Computed values

[GGA-PBEsol] Au1 Ta4 (No. 87): lowest optical-branch frequency at the BZ center (negative for an imaginary mode) = 101.1 cm-1
[GGA-PBEsol] Hf1 Pd6 Zn1 (No. 123), biaxially strained by -0.75% in the (001) plane: lowest optical-branch frequency at the BZ center (negative for an imaginary mode) = 103.1 cm-1
[AM05] hexagonal close-packed ruthenium metal: volume per atom = 13.1 A^3/atom [experimental value: volume = 13.55 Å³/atom (diffraction)]
[GGA-PBEsol] Al1 Y2 Zn1 (No. 123): orientation-averaged ρλ product = 19.63 10⁻¹⁶ Ω m², bulk resistivity × MFP, basal plane = 17.87 10⁻¹⁶ Ω m², out-of-plane (c-axis) ρλ product = 24.46 10⁻¹⁶ Ω m², Voigt-Reuss-Hill Poisson ratio ν_VRH = 0.248, polycrystalline P-wave velocity = 4.937 km/s, isotropic aggregate VS = 2.859 km/s
[HSE] tetragonal tungsten(VI) oxide (No. 129), [001]–[110] shear strain: +4.5%: lowest optical-branch frequency at the BZ center (negative for an imaginary mode) = -191.6 cm-1
[PET-OMat-S (machine-learned potential)] lithium hydrogen selenide (LiHSe) (No. 9), ε_[001] = -0.8%, uniaxial: lowest optical-branch frequency at the BZ center (negative for an imaginary mode) = 76.76 cm-1
[HSE] Au1 Pt5 (No. 123), at 15 GPa: calculated band-gap energy = 0.00 eV
[SevenNet-0 (machine-learned potential)] TiSi4C5 (P3m1): elastic constant C44 = 64.66 GPa, Voigt-Reuss-Hill Poisson ratio ν_VRH = 0.308
[vdW-DF3-opt2] Nb3 V1 (No. 123): calculated band-gap energy = 0.00 eV
[HSE] Sc2AuCu (Fm-3m): lowest optical-branch frequency at the BZ center (negative for an imaginary mode) = 57.80 cm-1
[PET-OMAD-S (machine-learned potential)] Ag2 Be1 Ge1 S4 (No. 121): ΔHf = -0.42 eV/atom
[HSE] CsCl-type cobalt monosilicide (No. 221), [001]–[110] shear strain: +2.25%: lowest optical-branch frequency at the BZ center (negative for an imaginary mode) = 251.9 cm-1
[PET-OMat-S (machine-learned potential)] B4 Ca2 N1 O1 Zn4 (No. 65): lowest optical-branch frequency at the BZ center (negative for an imaginary mode) = 61.24 cm-1
[r²SCAN] Al1 Pt2 Ta1 (No. 123): average DOS within approximately ±0.2 eV of the Fermi level = 0.609 states/eV per atom, average band velocity magnitude at EF = 4.846 10⁵ m/s
[PBEsol0] stibnite antimony sulfide (No. 62), ε_[001] = -1%, uniaxial: calculated lowest direct band-gap energy E_dir = 2.711 eV [experimental value: unstrained Sb2S3 (Pnma): smallest direct gap = 1.72 eV (single crystal, direct, optical absorption)]
[LDA] Sn5Ge4Si (Imm2): average DOS within approximately ±0.2 eV of the Fermi level = 0.098 states/eV per atom